C₄Hf₂TaV (space group R3̄m), Zr_Hf, site fraction 1/8; MS-PBEl (remark: doubtful: it includes the strain energy of another functional's geometry); substitution energy E_sub 0.18 eV
Ga2Al (space group P4/mmm), In substituting for Ga, 1 in 36; SG4 (remark: doubtful: it includes the strain energy of another functional's geometry); substitution energy E_sub 0.26 eV
CMoNTi (space group P3), V_C×, 36-atom supercell, referenced to the pure elements; PET-OMAD-S (machine-learned potential); formation enthalpy -0.33 eV
B₂La₂N₃Ni₂Y (space group I4/mmm), C_N (next to 1 B), site fraction 1/15; r2SCAN meta-GGA; mean density of states in a window of roughly ±0.4 eV centred on E_F 0.368 states/eV per atom
InSn₂Zr (space group P4/mmm); MACE-MPA-0 (machine-learned potential); elastic stiffness constant C44 14.84 GPa; Voigt-Reuss-Hill Poisson ratio ν_VRH 0.345; v_L (polycrystal) 3.767 km/s; v_t (polycrystal) 1.833 km/s; Debye temperature Θ_D from the average sound velocity 212.8 K
In₃Se₄(110) (space group C2/m), 11.4 Å thick; r²SCAN+SOC; work function Φ 4.55 eV
Pt₂Sc₃Sn₃(101̄0) (space group P6̄2m), 19.3 Å thick; DFT (PBEsol); surface energy 1.50 J/m2
BaRh₂Si₉ (space group P1̄), Hᵢ×, 48-atom supercell, referenced to the pure elements; r²SCAN+SOC (remark: doubtful: it includes the strain energy of another functional's geometry); formation enthalpy 0.60 eV
Cd₂HgS₆Zn₃ (space group P3m1), Hg_Zn× (site 2 of 3), periodic cell with 36 atoms; r2SCAN meta-GGA; mean outward relaxation of the nearest neighbours around the defect 0.183 angstrom; largest displacement magnitude among host-lattice atoms 0.206 angstrom
Cu₈GaY₃ (space group Cm), Zn_Cu (site 2 of 4), site fraction 1/24; HSE06 hybrid DFT (remark: doubtful: it includes the strain energy of another functional's geometry); substitution energy E_sub -0.32 eV
S₂Sn (space group R3̄m), Ca_Sn (site 2 of 2), site fraction 1/12; r2SCAN meta-GGA (remark: doubtful: it includes the strain energy of another functional's geometry); substitution energy E_sub -0.12 eV
Ge₃Zr(001) (space group Cmcm), 5.7 Å thick; HISS (remark: doubtful: it includes the strain energy of another functional's geometry); surface energy 1.26 J/m2
ClH₂HgN (space group Pmma); rVV10; unit-cell edge length a 6.879 angstrom; unit cell dimension b 4.384 angstrom; unit-cell parameter c 5.112 angstrom
Se₂SnTa(112̄0) (space group P6̄m2), 10.2 Å thick; HSE06 hybrid DFT; work function Φ 4.18 eV
CuBS2 (space group I-42d), Sn substituting for B, 1 in 8; AM05; calculated largest energy gap near the Fermi level 0.933 eV; calculated energy of the lowest unoccupied state relative to the highest occupied state 0.000 eV [experiment: CuBS2 (I-42d): optical gap = 3.61 eV (at an unstated temperature, by diffuse reflectance, on a powder)]
Cu3Ge (space group P63/mmc), (10-10) surface, 13.6 Å film; r2SCAN meta-GGA; work function Φ 4.69 eV [experiment: Cu3Ge (ε1 (orthorhombic), Pmmn): work function = 4.47 eV (film, epitaxial on c-plane sapphire, twinned, average over surface, KPFM)]